{"formula": "orthorhombic MnFe2CoNi8", "sg": "Pmm2", "case": "[010] axis strained uniaxially by +1.2%", "xc": "RPBE", "magnetization M [μ_B/atom]": 1.3}
{"formula": "rhombohedral SnSi3C4", "sg": "R3m", "xc": "SevenNet-0 (machine-learned potential)", "incompressibility [GPa]": 44}
{"formula": "monoclinic RbMg4ScAs4", "sg": "P2/m", "case": "+1% (001) biaxial strain", "xc": "PET-OMat-S (machine-learned potential)", "elastic strain energy [meV/atom]": 1.398, "average in-plane stress (tensile positive) [GPa]": 0.907}
{"formula": "tetragonal W3MoO12", "sg": "I4mm", "case": "+0.5% (001) biaxial strain", "xc": "PET-OMAD-S (machine-learned potential)", "elastic strain energy [meV/atom]": 0.927, "average in-plane stress (tensile positive) [GPa]": 2.131}
{"formula": "monoclinic AgAsPCl", "sg": "Pm", "case": "at 1.5 GPa", "xc": "DFT (PBE)", "V/N [A^3/atom]": 21}
{"formula": "cubic Na3ScF6", "sg": "Fm-3m", "case": "cell parameters taken from Na3AlF6", "xc": "SCAN", "computed electronic band gap [eV]": 7.1}
{"formula": "monoclinic In3AlN4", "sg": "Pc", "case": "-1% (001) biaxial strain", "xc": "GFN1-xTB (tight binding)", "elastic strain energy [meV/atom]": 1.589, "average in-plane stress (tensile positive) [GPa]": -1.395}
{"formula": "hexagonal Li3N", "sg": "P6/mmm", "case": "-1.5% (10-10) biaxial strain", "xc": "DFT (PBEsol)", "static k value": 11, "observed": "unstrained Li3N (P6/mmm): static permittivity = 6 (along c, infrared reflectivity)"}